Computed values

In experiments on unstrained CuFeO2 (C2/m), the ordered moment is 4.17 μB (for Fe, 4 K, neutron powder diffraction). DFT-PBEsol predicts that CuFeO2 [C2/m] ((001) biaxial strain, ε = -1.2%) has a density of states within about 0.4 eV of the Fermi level of 0.719 states/eV per atom, a largest spin moment on one atom of 3.328 μB and a mean in-plane stress, positive in tension of -1.346 GPa.
DFT-PBEsol gives In4Al2NSb5 [Pm] a density of states within about 0.4 eV of the Fermi level of 0.175 states/eV per atom.
TASK gives Ba3In2Se6 [I4/mmm] a density of states within about 0.4 eV of the Fermi level of 0.089 states/eV per atom.
rev-vdW-DF2 gives W2VSnTe8 [P3m1] a density of states within about 0.4 eV of the Fermi level of 0.607 states/eV per atom, a spin polarisation near the Fermi level of 6.21 % and a largest spin moment on one atom of 0.719 μB.
DFT-PBEsol predicts that Ba5As3 [P63/mcm] ((0001) in-plane biaxial strain of +4.5%, no out-of-plane cell relaxation) has a density of states within about 0.4 eV of the Fermi level of 0.528 states/eV per atom, an energy relative to the unstrained cell of 39.32 meV/atom and a mean in-plane stress, positive in tension of 3.419 GPa.
DFT-PBEsol predicts that ScCu3AlO6 [R3m] has a density of states within about 0.4 eV of the Fermi level of 0.633 states/eV per atom, a spin polarisation near the Fermi level of -43.20 % and a largest spin moment on one atom of 0.572 μB.
HISS predicts that Fe3CoNi12 [P4/mmm] has a density of states within about 0.4 eV of the Fermi level of 0.163 states/eV per atom, a spin polarisation near the Fermi level of 7.43 % and a largest spin moment on one atom of 3.595 μB.
optB88-vdW predicts that 4Hc-TaSe2 [P63mc] (shear strain of +2.25% between the [11-20] and [0001] directions) has a density of states within about 0.4 eV of the Fermi level of 0.688 states/eV per atom.
DFT-PBEsol predicts that V3Mn5Co3Zn [P3m1] (lattice fixed to that of Nb3Mn5Co3Zn) (remark: doubtful) has a density of states within about 0.4 eV of the Fermi level of 1.330 states/eV per atom, a spin polarisation near the Fermi level of -4.39 % and a largest spin moment on one atom of 1.336 μB.
rVV10 predicts that IrMn [P4/mmm] has a density of states within about 0.4 eV of the Fermi level of 1.043 states/eV per atom and a largest spin moment on one atom of 2.181 μB.
MS0 gives ZrTaNbReS8 [Cm] a density of states within about 0.4 eV of the Fermi level of 0.324 states/eV per atom.
DFT-PBEsol predicts that UMo4Al8 [I4/mmm] has a density of states within about 0.4 eV of the Fermi level of 1.001 states/eV per atom, a spin polarisation near the Fermi level of 32.18 % and a largest spin moment on one atom of 1.686 μB.
BEEF-vdW gives Pb2CdSnTe4 [Cmme] a density of states within about 0.4 eV of the Fermi level of 0.118 states/eV per atom.
TM predicts that Ge3Ga2Se3Te3 [R3m] has a density of states within about 0.4 eV of the Fermi level of 0.206 states/eV per atom.
DFT-PBEsol gives Ba3Ta2CrO9 [P-3m1] (uniaxial strain ε = -1% along [0001]) a density of states within about 0.4 eV of the Fermi level of 0.131 states/eV per atom, a spin polarisation near the Fermi level of -78.86 %, a largest spin moment on one atom of 2.044 μB, an energy relative to the unstrained cell of 1.025 meV/atom and a uniaxial stress, positive in tension of -2.569 GPa.
BLYP predicts that SnTe2 [Pa-3] (+1.5% biaxial strain in the (111) plane) (remark: doubtful) has a density of states within about 0.4 eV of the Fermi level of 0.509 states/eV per atom.